Calculated properties

MnFeSi4 (space group I422) by DFT-PBEsol => computed band gap 0.00 eV
orthorhombic Ba2LaCu3O7 (space group Pmmm, no. 47), uniaxial [001] strain of +2% by DFT-PBEsol => computed band gap 0.00 eV
trigonal NbWSSe3 (space group P3m1, no. 156), (0001) in-plane biaxial strain of -3% by GFN1-xTB (tight binding) => computed band gap 0.00 eV
hexagonal CO2 (space group P6_422, no. 181) by DFT-r2SCAN (remark: doubtful) => computed band gap 6.94 eV
monoclinic Sn2OF2 (space group C2/m, no. 12), uniaxial [001] strain of -2.25% by HSE06@PBE => computed band gap 3.19 eV
rhombohedral LaYSc2O6 (space group R32, no. 155) by DFT-PBE => computed band gap 3.94 eV
orthorhombic NaAuTe (space group Cmcm, no. 63), lattice parameters set to CuAuTe values by DFT-PBE => computed band gap 0.00 eV
cubic GeSiO4 (space group F-43m, no. 216) by B3LYP => computed band gap 6.29 eV
rhombohedral InGa2AlO6 (space group R3, no. 146) by HSE06@PBE => computed band gap 4.33 eV
rhombohedral BiSbTe3 (space group R3m, no. 160), uniaxial [11-20] strain of -1.5% by r2SCAN+D4 => computed band gap 0.19 eV
tetragonal TaTe4 (space group P4/mcc, no. 124) by DFT-r2SCAN => computed band gap 0.00 eV; vs lab value: band gap = 0 eV (metallic, no gap)
tetragonal NbP (space group I4_1md, no. 109), (100) in-plane biaxial strain of -1.5% by DFT-PBEsol => computed band gap 0.00 eV; vs lab value: unstrained NbP (I41md): band gap = 0 eV (a metal, no gap)
trigonal WReS2Te2 (space group P3m1, no. 156) by optB88-vdW => computed band gap 0.00 eV
TiNbMo4 (space group P2/m), at 3 GPa by DFT-r2SCAN => computed band gap 0.00 eV
monoclinic LaYLu2O6 (space group Pm, no. 6) by SCAN => computed band gap 3.99 eV
cubic AgFeNiAl (space group F-43m, no. 216), lattice parameters set to RuFeNiAl values by DFT-PBEsol => computed band gap 0.00 eV
tetragonal Li4SrSe2I2 (space group P4/mmm, no. 123), uniaxial [110] strain of -1% by HSEsol => computed band gap 2.95 eV
Na2Cd3Te4 (space group P-43m), at 1 GPa by HSE06@PBE => computed band gap 1.75 eV
cubic AuPd3 (space group Pm-3m, no. 221), lattice parameters set to AuAg3 values by WC => computed band gap 0.00 eV
rhombohedral MgCdSn2O6 (space group R3, no. 146) by HSE06@PBE => computed band gap 3.33 eV
Mo3Ru6Ni (space group P3m1), +1% uniaxial strain along [1-100] by DFT-PBEsol => computed band gap 0.00 eV
trigonal LaLuO3 (space group P3m1, no. 156), +2% equibiaxial strain in (0001), other strain components zero by HSE06@PBE => computed band gap 5.90 eV; vs lab value: unstrained LaLuO3 (perovskite, Pnma): optical gap = 5.6 eV
tetragonal InGa6AlN8 (space group P-42m, no. 111) by HSE06@PBE => computed band gap 2.55 eV
hexagonal Mo2VReS8 (space group P-6m2, no. 187), (0001) in-plane biaxial strain of +2% by DFT-HSE06 => computed band gap 0.00 eV
Zr5SiN8 (space group R-3m) by HSE06@PBE => computed band gap 2.01 eV
HfO2 (space group P42/nmc), +3% uniaxial strain along [100], other dimensions held by DFT-PBE => computed band gap 4.46 eV; vs lab value: unstrained HfO2 (phase not stated): band gap = 5.8 eV
trigonal Ti2VSnSe8 (space group P-3m1, no. 164), (0001) in-plane biaxial strain of -3.6% by LDA (VWN) => computed band gap 0.00 eV
rhombohedral Zr3Si3N8 (space group R3, no. 146), (0001) in-plane biaxial strain of -4.5% by HSE06@PBE => computed band gap 4.10 eV
trigonal CdZn3S3Se (space group P3m1, no. 156), lattice parameters set to MgZn3S3Se values by HSEsol => computed band gap 2.64 eV
orthorhombic In2SeS (space group Pmn2_1, no. 31) by HSE06@PBE => computed band gap 1.81 eV
tetragonal Al4PSb3 (space group P-4m2, no. 115) by DFT-PBEsol => computed band gap 0.72 eV
orthorhombic In3AlSb4 (space group Pmm2, no. 25) by DFT-PBE => computed band gap 0.00 eV